compound; symmetry; method; volume [Å³/atom]; experiment
triclinic BaV6O16; P-1, no. 2; r2SCAN+U; 14.9; -
monoclinic MgAlSiN3; Cc, no. 9; HSE06 hybrid DFT; 10.5; -
LaCo2Al; Pmmn; r2SCAN meta-GGA; 19.8; -
Ba2Bi2OSe4; C2/m; r2SCAN meta-GGA; 30.9; -
trigonal Ni9N; P312, no. 149; r2SCAN meta-GGA; 10.2; -
orthorhombic SrHfPtAu2; Pmma, no. 51; r2SCAN meta-GGA; 21.9; -
triclinic FeTiSnO6; P-1, no. 2; r2SCAN+U+rVV10; 11.6; -
PbHg2F6; P321; r2SCAN meta-GGA; 14.3; -
Er2Al3N5; Pmn21; r2SCAN meta-GGA; 11.6; -
triclinic Zn2CrS4; P1, no. 1; r2SCAN+rVV10; 18.7; -
Cr2Mn3H5; C2/m; r2SCAN meta-GGA; 7.1; -
SrCuF4; Pnma; r2SCAN meta-GGA; 13.2; SrCuF4 (I4/mcm): volume = 14.16 Å³/atom (diffraction)
Mo4RhB4; C2/m; r2SCAN meta-GGA; 10.8; -
hexagonal Sc2HfN; P63/mmc, no. 194; r2SCAN meta-GGA; 17.7; -
TiW; Pm-3m; r2SCAN meta-GGA; 15.8; -
tetragonal FeAlTeO6; P-421m, no. 113; r2SCAN meta-GGA; 10.2; -